DFT results

Mg-Ag-Zn compound MgAg$_{2}$Zn [P4/mmm]
functional: WC
remark: doubtful
average v$_{F}$: 12.76 10⁵ m/s

Sc$_{2}$NiAs (scandium nickel arsenide) [Amm2], -1% biaxial strain in the (001) plane
functional: DFT (LDA)
calculated electronic band gap: 0.0 eV

Mg2Si [Fm-3m], +2% biaxial strain in the (111) plane, other dimensions held
functional: sX-LDA
calculated min. direct gap: 1.667 eV
experiment: unstrained Mg2Si (Fm-3m): smallest direct gap = 2.17 eV (roughly, at 77 K, by reflectivity)

InYSb2S8 [C2/m]
functional: rVV10
B$_{0}$: 35 GPa